DFT results

Formula, Space group, Functional, R2SCAN gap with the coupling [eV], experimental value
Ruddlesden-Popper PbBa2O4, -, r2SCAN with spin–orbit coupling, 1.75, "band gap = 1.7 eV (tetragonal, powder)"
ZrNaCsS3, Cmcm, r2SCAN with spin–orbit coupling, 2.14, -
GeSCl2, Pnna, r2SCAN with spin–orbit coupling, 3.36, -
SnBiRbBr6, P312, r2SCAN with spin–orbit coupling, 1.89, -
Bi3Mg3La, R-3, r2SCAN with spin–orbit coupling, 0.54, -
YNaP2O7, P2_1, r2SCAN with spin–orbit coupling, 6.15, -
Mg2PbK3Cl9, P-3m1, r2SCAN with spin–orbit coupling, 3.87, -
Na2Si2S5, Cmcm, r2SCAN with spin–orbit coupling, 3.94, -
MnRaH9, P6_3/mmc, r2SCAN with spin–orbit coupling, 3.62, -
BaPa2N4, Fd-3m, r2SCAN with spin–orbit coupling, 2.32, -
YPSe3S, P-1, r2SCAN with spin–orbit coupling, 1.80, -
TaF5, C2/c, r2SCAN with spin–orbit coupling, 5.70, -
MgTlIO6, P312, r2SCAN with spin–orbit coupling, 0.90, -
C9H3F5O2, P-1, r2SCAN with spin–orbit coupling, 2.83, -
C5H5CoN2S2, P2_1/c, r2SCAN with spin–orbit coupling, 1.74, -
Ba5Si2N6, P2_12_12_1, r2SCAN with spin–orbit coupling, 1.85, -
KLuSiS4, P21, r2SCAN with spin–orbit coupling, 3.32, -
Re2CuNaO8, C2/m, r2SCAN with spin–orbit coupling, 1.15, -
LiK3As2O7, C222_1, r2SCAN with spin–orbit coupling, 4.58, -
RbH4Cl, Pmmn, r2SCAN with spin–orbit coupling, 5.75, -
LiInC2N4, Pbcn, r2SCAN with spin–orbit coupling, 3.46, -
Bi4O5F2, P-1, r2SCAN with spin–orbit coupling, 2.44, -
VPbRbO5, C2/c, r2SCAN with spin–orbit coupling, 1.61, -
K3TlSe2O8, P-3m1, r2SCAN with spin–orbit coupling, 3.81, -
C6H6N6O3, P2_1/m, r2SCAN with spin–orbit coupling, 2.42, -
Rh2ZnO4 spinel, -, r2SCAN with spin–orbit coupling, 1.39, "band gap = 2.2 eV (spinel, approximate)"
Ti2ZrPb3O9, Cm, r2SCAN with spin–orbit coupling, 2.45, -
MgCaSrAsP, Cmc2_1, r2SCAN with spin–orbit coupling, 1.29, -
Tl2CaF4, I4/mmm, r2SCAN with spin–orbit coupling, 4.09, -
C3H8BrNPd, P2_1/c, r2SCAN with spin–orbit coupling, 3.17, -
Ru2K4OBr10, I4/mmm, r2SCAN with spin–orbit coupling, 0.67, -
FrTl(SeO4)2, R-3, r2SCAN with spin–orbit coupling, 2.67, -